{"formula": "indium phosphide InP", "xc": "DFT-PBEsol", "atomic volume [Å³/atom]": 25.4, "measured": "volume = 25.03 Å³/atom (diffraction)"}
{"formula": "O3-NaScO2", "sg": "R-3m", "case": "+1% biaxial strain in the (0001) plane", "xc": "PET-OMat-S (machine-learned potential)", "atomic volume [Å³/atom]": 12.2, "measured": "unstrained NaScO2 (R-3m): volume = 11.77 Å³/atom (diffraction)"}
{"formula": "MoTaCN", "sg": "No. 156", "xc": "DFT-r2SCAN", "atomic volume [Å³/atom]": 10.7}
{"formula": "Pd-Ag compound Pd2Ag3", "sg": "No. 164", "xc": "DFT-PBE", "atomic volume [Å³/atom]": 18.9}
{"formula": "Ti3CN2", "sg": "No. 139", "xc": "DFT-r2SCAN", "atomic volume [Å³/atom]": 9.7}
{"formula": "Hf4C3N", "sg": "No. 221", "xc": "DFT-PBEsol", "atomic volume [Å³/atom]": 12.0}
{"formula": "L12 AlZr3", "case": "at 8 GPa", "xc": "DFT-PBEsol", "atomic volume [Å³/atom]": 19.0, "measured": "AlZr3 (Pm-3m) at ambient pressure: volume = 21.18 Å³/atom (diffraction)"}
{"formula": "Ta-W compound TaW", "sg": "No. 123", "case": "3 + 3 superlattice", "xc": "DFT (LDA)", "atomic volume [Å³/atom]": 16.2}
{"formula": "ZrSiC2", "sg": "No. 160", "case": "+0.75% uniaxial strain along [0001]", "xc": "SevenNet-l3i5 (machine-learned potential)", "atomic volume [Å³/atom]": 14.0}
{"formula": "CuAu-ordered InGaP2", "sg": "P-4m2", "xc": "PET-OMat-S (machine-learned potential)", "atomic volume [Å³/atom]": 23.6}
{"formula": "Li2SiO3", "sg": "No. 36", "xc": "PET-OMAD-S (machine-learned potential)", "atomic volume [Å³/atom]": 9.8, "measured": "volume = 9.84 Å³/atom (diffraction)"}
{"formula": "Ta-Ru-Rh-Al compound TaRuRhAl", "sg": "No. 99", "xc": "PET-OMat-S (machine-learned potential)", "atomic volume [Å³/atom]": 14.8}